Computed values

MgSnO2 [P4mm] by PBE+D3(BJ) (remark: doubtful) -> volume 17.1 Å³/atom
GaAlBN3 [P3m1] by DFT-PBE -> volume 9.5 Å³/atom
InGa2AlO6 [R3], -0.5% uniaxial strain along [1-100] by SevenNet-0 (machine-learned potential) -> volume 10.5 Å³/atom
SrTi3O6 [R32] by TPSS -> volume 11.4 Å³/atom
Zn8S5Se3 [P3m1] by DFT-PBEsol -> volume 20.4 Å³/atom
InGaAs2 [Cm], +1.6% uniaxial strain along [010] by DFT-PBEsol -> volume 25.5 Å³/atom
K2PbCuCl6 [Fm-3m] by DFT (r2SCAN) -> volume 27.5 Å³/atom
SnCdSTe [R3m] by DFT-PBE -> volume 26.8 Å³/atom
GaAlSb2 [P3m1] by vdW-DF -> volume 32.0 Å³/atom
ZrTi3Si8 [Cm] by DFT-PBEsol -> volume 14.6 Å³/atom
wurtzite ZnS, started as wurtzite by DFT-PBEsol -> volume 19.2 Å³/atom; vs measured: volume 19.81 Å³/atom (diffraction)
Rb4CdMn3F12 [Cmmm] by PBE+U -> volume 16.6 Å³/atom
B1 ZrN by DFT-PBE -> volume 12.1 Å³/atom; vs measured: volume 11.99 Å³/atom (diffraction)
CaSrTi2O6 [P4mm] by rigid-ion Morse (force field) (remark: doubtful) -> volume 11.7 Å³/atom
CuAl3 [Cmmm] by MACE-MPA-0 (machine-learned potential) -> volume 15.0 Å³/atom
B2 MgLa [Pm-3m] by PET-OMat-S (machine-learned potential) -> volume 31.3 Å³/atom; vs measured: volume 31.17 Å³/atom (diffraction)
TiO2-II [Pbcn], -2% biaxial strain in the (100) plane by rigid-ion Morse (force field) -> volume 10.2 Å³/atom; vs measured: unstrained TiO2 (P42/mnm): volume 10.39 Å³/atom (diffraction)
Ni2GeSi [Pmc2_1] by DFT-PBE -> volume 13.0 Å³/atom
Sr2HfTiO6 [Pmm2], +1.5% biaxial strain in the (100) plane by PET-OMat-S (machine-learned potential) -> volume 13.7 Å³/atom
cubic perovskite CsCdF3 [Pm-3m], -1% uniaxial strain along [110] by PET-MAD-S 1.6+D3(BJ) (machine-learned potential) -> volume 17.6 Å³/atom
AlPb2NbO6 [Pmm2] by SevenNet-l3i5 (machine-learned potential) -> volume 12.8 Å³/atom
Zn5Cd3O8 [Cm], at 1 GPa by rev-vdW-DF2 -> volume 13.6 Å³/atom
In2AlSb3 [P3m1] by DFT (r2SCAN) -> volume 33.2 Å³/atom
PbSnSSe [Pmm2] by SevenNet-l3i5 (machine-learned potential) -> volume 28.2 Å³/atom